DFT results

Ni substituting for W in scheelite-type BaWO4 in I41/a (1 in 8) was studied in r2SCAN meta-GGA, where its ΔE_sub equals 11.01 eV.
Pd8AuSn2 in C2/m, monoclinic was studied in PET-OMAD-S (machine-learned potential), where its arithmetic mean of the Voigt and Reuss shear moduli equals 44.05 GPa, its Hill-averaged Young's modulus equals 121.2 GPa, its Hill-averaged Poisson ratio equals 0.376, its longitudinal wave speed c_L in a polycrystal equals 4.238 km s⁻¹, its speed of sound (shear waves, polycrystal) equals 1.889 km s⁻¹ and its Debye temperature derived from elastic moduli equals 253.3 K.
Within r2SCAN meta-GGA, the Sc2HfP2(101) surface in P4/mbm, tetragonal (12.7 Å thin film) is found to have a computed bandgap energy of 0.00 eV.
Within DFT (PBEsol), the La3AuAg3(100) surface in Imm2, orthorhombic (5.6 Å thin film) is found to have an E_vac − E_F of 3.33 eV.
Pd2Au8Ag in C2/m was studied in DFT (PBEsol) (remark: without LO-TO splitting), where its highest phonon wavenumber at q = 0 (without LO–TO splitting) equals 168 cm-1.
A (100)-cut slab of Fe2Pd3Ni (~12 Å slab cut parallel to {112} of the tetragonal parent structure, with Co occupying the outermost Fe sites) was studied in BLYP, where its E_vac − E_F equals 3.90 eV.
Within DFT (PBEsol), Zr5Pt3 in P-4m2, tetragonal is found to have a V/N of 18.6 Å3/atom.
Within DFT (PBEsol), Sc_Pt^0 (site 3 of 3) in Sc2Pt4AlSi3 in P-4m2, tetragonal (supercell of 40 atoms) is found to have a density of states within about 0.4 eV of the Fermi energy of 0.511 states/eV per atom.
BaSrZnSeO6 in F-43m was studied in r2SCAN meta-GGA, where its density equals 6.341 g cm⁻³, its average nearest-neighbor distance equals 2.046 Å, its cell parameter a equals 7.870 Å, its mean nearest-neighbour (NN) distance of barium for a coordination number of 12 equals 2.786 Å and its mean nearest-neighbour (NN) distance of strontium for a coordination number of 12 equals 2.786 Å.
Hf3ZrO2 in C2/m, monoclinic was studied in r2SCAN meta-GGA, where its density of states within about 0.4 eV of the Fermi energy equals 0.351 states/eV per atom, its arithmetic mean of the Voigt and Reuss shear moduli equals 115.9 GPa, its Hill-averaged Young's modulus equals 285.8 GPa, its mixing energy relative to Zr2O and Hf2O in the Pnnm structure equals 1.347 meV/atom, its Hill-averaged Poisson ratio equals 0.233 and its longitudinal wave speed c_L in a polycrystal equals 5.303 km s⁻¹.
Within MS0, the ScPd2Sn(10-10) surface in P6_3/mmc, hexagonal (11.6 Å thin film) is found to have an E_vac − E_F of 3.80 eV.
Within SG4, Nb4O5 in P4_2/nmc, tetragonal is found to have a density of states within about 0.4 eV of the Fermi energy of 0.320 states/eV per atom.
Within rMS-RPBEl, the TiPdZn2(110) surface in F-43m, cubic (6.5 Å thin film) is found to have an E_vac − E_F of 4.12 eV.
A 2D sheet of MnGeTe3 in R-3, rhombohedral (1L) was studied in PBEsol+DMFT, where its maximum PM-phase persistent d-shell moment equals 3.958 Bohr magnetons and its largest instantaneous d-shell magnetic moment equals 4.060 Bohr magnetons.
Within r2SCAN meta-GGA, the (001) surface of TiTaO4 in P21/c (10.1 Å film) is found to have an average nearest-neighbor distance of 1.922 Å, a film thickness measured between the outermost atomic centers of 9.413 Å and a minimum interatomic distance of 1.863 Å.
the YPd3Au4(100) surface in I4/mmm, tetragonal (10.2 Å thin film) was studied in DFT (PBEsol), where its surface energy σ equals 1.39 J/m^2.
the LaGa6(101) surface in P4/nbm, tetragonal (11.8 Å thin film) was studied in DFT (PBEsol), where its E_vac − E_F equals 4.21 eV.
Within r2SCAN meta-GGA, Ga substituting for In (next to 3 As and 1 P) in CuPt-ordered In2PAs in R3m (1 in 14) is found to have a cell parameter a of 4.225 Å, a lattice parameter c of 20.70 Å, a doped-site bond distance d_avg, averaged over the 4 nearest neighbours of 2.446 Å and a volumetric strain based on volume per atom of -1.554 %.
When NiTa2O6 (P42/mnm) is measured, the ordered moment is 1.6 μB (for Ni, 1.5 K, neutron powder diffraction). trirutile-type nickel tantalate was studied in HSE06 hybrid DFT, where its computed largest spacing between adjacent energy levels near the Fermi level equals 4.349 eV, its computed highest occupied to lowest unoccupied eigenvalue gap equals 4.349 eV and its largest local magnetic moment (spin contribution) equals 1.755 Bohr magnetons.
V_Hf^0 in Hf2IrAl3 in R-3m, rhombohedral (24-site supercell, all Δμ = 0 relative to the elemental phases) was studied in PET-OMAD-S (machine-learned potential), where its energy of formation equals 2.64 eV.
Within DFT (PBEsol), the CoNiCu3Al5(110) surface in P4mm, tetragonal (6.2 Å thin film) (remark: doubtful) is found to have a density of states within about 0.2 eV of the Fermi energy of 0.428 states/eV per atom.
Within DFT (PBEsol), CoPdNi4 in P3m1, trigonal is found to have a lowest optical phonon frequency at Γ (imaginary shown as negative) of 67.47 cm-1.
Within r2SCAN meta-GGA, the NaF3(11-20) surface in R-3m, rhombohedral (5.6 Å thin film) is found to have an electron affinity (EA) of 5.81 eV.
Within rMS-RPBEl, V_Si^0 in Hg4SiSe6 in Cc, monoclinic (44-site supercell, all Δμ = 0 relative to the elemental phases) (remark: doubtful: it includes the strain energy of another functional's geometry) is found to have an energy of formation of 2.36 eV.
A neutral In vacancy (next to 2 In and 8 La) in La5In3 in C2/c (32-atom cell) was studied in HSE06 hybrid DFT, where its density of states within about 0.4 eV of the Fermi energy equals 0.824 states/eV per atom.
Within HSE06+D3(BJ), V_Se^0 (site 2 of 3) in WSe6ICl6 in P-1, triclinic (supercell of 28 atoms) (remark: doubtful: the run may have ended in a false, metastable or unconverged electronic or spin state) is found to have a density of states within about 0.4 eV of the Fermi energy of 0.316 states/eV per atom.
A (001) slab of iron monoaluminide (FeAl) in Imma, orthorhombic (8.2 Å thin film) was studied in HSE06 hybrid DFT (remark: doubtful: it includes the strain energy of another functional's geometry), where its surface energy σ equals 1.34 J/m^2.
Within HSE06 hybrid DFT, GaIn3AlN5 in Imm2, orthorhombic is found to have a cell parameter a of 3.360 Å, a cell parameter along the b axis of 3.360 Å, a lattice parameter c of 23.86 Å, a density of 6.301 g cm⁻³, an average nearest-neighbor distance of 2.043 Å and a mean nearest-neighbour (NN) distance of gallium for a coordination number of 4 of 1.983 Å.
V_Ni^0 in Rh2NiInC in P4/mmm, tetragonal (30-site supercell, all Δμ = 0 relative to the elemental phases) was studied in WC (remark: doubtful: it includes the strain energy of another functional's geometry), where its energy of formation equals 0.73 eV.
SnAu2F8 in P-1 was studied in rVV10, where its V/N equals 15.0 Å3/atom.
Within HSE06 hybrid DFT, a (001) slab of titanium monotelluride (TiTe) in Pnma, orthorhombic (10.0 Å thin film) is found to have a density of states within about 0.2 eV of the Fermi energy of 0.264 states/eV per atom.
Ga substituting for Zn in Nb3Zn in Pm-3n (1 in 8) was studied in r2SCAN meta-GGA, where its ΔE_sub equals -0.89 eV.